{"compound": "BaTiSe3", "space_group": "P4mm, tetragonal", "method": "MACE-MPA-0 (machine-learned potential)", "ΔHf [eV atom⁻¹]": -1.43}
{"compound": "Hg3Zn2S5", "space_group": "I-4m2", "method": "LAK", "effective mass of electrons [mₑ]": 0.10}
{"compound": "Nb2CoIrSi2", "space_group": "P-4m2, tetragonal", "method": "HLE17", "hole effective mass (harmonic mean over directions) [mₑ]": 0.404}
{"compound": "Fe3As", "space_group": "Pm-3n", "method": "r²SCAN", "ΔHf [eV atom⁻¹]": -0.03}
{"compound": "Co4Ni", "space_group": "Immm", "system": "+1.6% biaxial strain in the (100) plane", "method": "EAM (force field)", "energy relative to the unstrained structure [meV/atom]": 6.947, "mean in-plane stress σ∥ (positive = tensile) [GPa]": 6.080}
{"compound": "MnCoSi", "space_group": "I4mm, tetragonal", "method": "AM05", "DOS within ~0.2 eV of EF [states/eV per atom]": 0.671, "mean carrier speed at the Fermi energy [10⁵ m/s]": 2.642, "spin polarization around the Fermi energy [%]": 67.15, "largest atomic spin magnetic moment [Bohr magnetons]": 1.724, "measured": "MnCoSi (Pnma): ordered moment = 2.6 μB (for Mn, 4.2 K, neutron diffraction)"}
{"compound": "C16H10ZnN4O2", "space_group": "P-1, triclinic", "method": "N12", "hole effective mass (harmonic mean over directions) [mₑ]": 2.876}
{"compound": "RbBe4As3", "space_group": "P4/mmm, tetragonal", "method": "AM05", "volume [Å^3/atom]": 17.8}
{"compound": "K2TaBiSe6", "space_group": "R3, rhombohedral", "method": "GGA-PBEsol", "remark": "doubtful: the cells may differ in a second way, such as a distortion that only some of them made, so their differences needn't come from the stated change", "DOS within ~0.2 eV of EF [states/eV per atom]": 0.602}
{"compound": "V2MoO6", "space_group": "P-31m, trigonal", "method": "MACE-MPA-0 (machine-learned potential)", "modulus of rigidity (Hill average) [GPa]": 52.83, "VRH Young's modulus [GPa]": 143.8, "single-crystal elastic constant C11 [GPa]": 246.2, "single-crystal elastic constant C12 [GPa]": 171.0, "single-crystal elastic constant C13 [GPa]": 126.5, "single-crystal elastic constant C33 [GPa]": 220.2}
{"compound": "Hf2S3Te", "space_group": "C2/m", "system": "+2% uniaxial strain along [010], other dimensions held", "method": "rev-vdW-DF2", "DOS within ~0.4 eV of EF [states/eV per atom]": 0.129, "energy relative to the unstrained structure [meV/atom]": 2.757, "longitudinal stress in uniaxial tension (+) or compression (−) [GPa]": 2.024}
{"compound": "InGa2", "space_group": "I4/mmm, tetragonal", "system": "with the lattice vectors of InSn2", "method": "MACE-MPA-0 (machine-learned potential)", "remark": "doubtful: it relaxed to a cell whose proportions differ from the given one's by over 8%", "single-crystal elastic constant C11 [GPa]": 8.40, "single-crystal elastic constant C12 [GPa]": 8.87, "single-crystal elastic constant C13 [GPa]": 6.76, "single-crystal elastic constant C33 [GPa]": 7.94, "single-crystal elastic constant C44 [GPa]": -1.33}